GaAl5N6 [P3m1], -1% uniaxial strain along [0001] by optB88-vdW → calculated band gap 3.08 eV
Ga3In2Sc2N7 [R3m] by optPBE-vdW → calculated band gap 0.78 eV
ZrGeO4 [I41/a], -0.8% biaxial strain in the (100) plane by DD-RSH-CAM → calculated band gap 7.26 eV
cubic TaC, +4.5% strain applied along the [110] axis by r²SCAN → calculated band gap 0.00 eV
ordered Al0.8Ga0.2As [Imm2] by HSE06 → calculated band gap 2.10 eV
ZnCuIrSr [R3m], ε = -1.5% along [1-100], all other strain components zero by PBEsol+SOC → calculated band gap 0.00 eV
Sc3Se2S2 [C2/m], (001) plane strained biaxially by +3% by HSE06 → calculated band gap 0.00 eV
NaK3Se4O10 [Pm] by HSE06 → calculated band gap 2.93 eV
Ag3Y2 [I4/mmm] by HSE06 → calculated band gap 0.00 eV
BeCd2Mg2Te5 [R3m] by HSE06 → calculated band gap 2.28 eV
GaInCu2Te4 [I-4] by HISS → calculated band gap 1.52 eV [observed: GaInCu2Te4 (alloy, I-42d): band gap = 1.27 eV (film, optical absorption)]
Mg4ZnO5 [I4/mmm], at 6 GPa by DD-r2SCANH → calculated band gap 6.50 eV